## omega-Ti, +1% strain along the [0001] axis, no transverse cell relaxation
PET-OMat-S (machine-learned potential) results
energy relative to the unstrained structure: 1.477 meV atom⁻¹
longitudinal stress in uniaxial tension (+) or compression (−): 2.716 GPa

## MnNa2SiSe4 (P-4)
r²SCAN results
remark: doubtful: it relaxed to a cell whose proportions differ from the given one's by over 8%
directionally averaged hole effective mass (harmonic mean): 1.706 m0
largest local magnetic moment (spin contribution): 4.364 Bohr magnetons

## strontium gallium phosphide SrGa2P2 (P6_3/mmc), in the SrAl2P2 lattice
TM results
lowest photon energy hν with α ≥ 10 μm⁻¹: 1.974 eV
optical reflectivity at a wavelength of 589 nm: 40.88 %
index of refraction at 589 nm: 4.409
k (589 nm): 0.756
index of refraction at 193 nm: 1.045
k (193 nm): 2.393

## calcium ruthenium iron phosphide CaRuFeP2 (I-4m2)
GGA-PBEsol results
cell parameter a: 3.918 angstrom
lattice constant c: 9.656 angstrom
calculated density: 5.803 g cm⁻³
avg. NN distance rNN: 2.420 angstrom

## MgSn3S4 (R-3m)
SevenNet-l3i5 (machine-learned potential) results
V/N: 23.1 Å³/atom

## intermetallic TiAu2Ag6 (P-1), in the MnAu2Ag6 lattice
HSE results
density of states within about 0.2 eV of the Fermi energy: 0.364 states/eV per atom

## Co (I4/mmm)
CHGNet 0.3.0 (machine-learned potential) results
V/N: 11.0 Å³/atom
measured: Co (Fm-3m): volume = 11.13 Å³/atom (diffraction)

## strontium tantalum oxide SrTa7O9 (P4/mmm)
HSE results
elastic tensor component C33: 412.7 GPa
elastic tensor component C44: 106.0 GPa
Poisson's ratio from the Hill-averaged bulk and shear moduli: 0.249
longitudinal sound velocity vl (polycrystalline): 6.097 km/s
S-wave velocity of the polycrystalline material: 3.523 km/s
Debye temperature from elastic wave velocities: 500.8 K

## intermetallic ScHf2Fe9 (R-3m), (0001) plane strained biaxially by +3%
r²SCAN results
net magnetic moment μ: 1.51 μB/atom

## Ag5SbS4 (C2/m), -2% uniaxial strain parallel to [100]
GGA-PBEsol results
V/N: 19.2 Å³/atom
measured: unstrained Ag5SbS4 (Cmc21): volume = 20.80 Å³/atom (diffraction)

## Hf3Pt2FeAl3 (P-62m)
GGA-PBEsol results
spin polarization near EF: -0.07 %
largest local magnetic moment (spin contribution): 0.955 Bohr magnetons

## Pu2Pt2Ge (P4/mbm)
PET-OMat-S (machine-learned potential) results
remark: not the ground state
wavenumber of the lowest-lying optical phonon at the Brillouin zone centre (negative if imaginary): 31.07 cm⁻¹

## intermetallic Ta6PdPt (Pm-3)
EAM (force field) results
V/N: 18.2 Å³/atom

## mercury bromide HgBr (I4/mmm), in the HgCl lattice
r²SCAN+rVV10 results
conduction-band effective mass: 0.27 m0

## intermetallic Al8Pb (I4/mmm)
GGA-PBEsol results
computed VBM–CBM gap: 0.00 eV

## ordered Mg0.75Zn0.25S (P-43m)
B1WC results
computed direct gap Eg,dir: 3.938 eV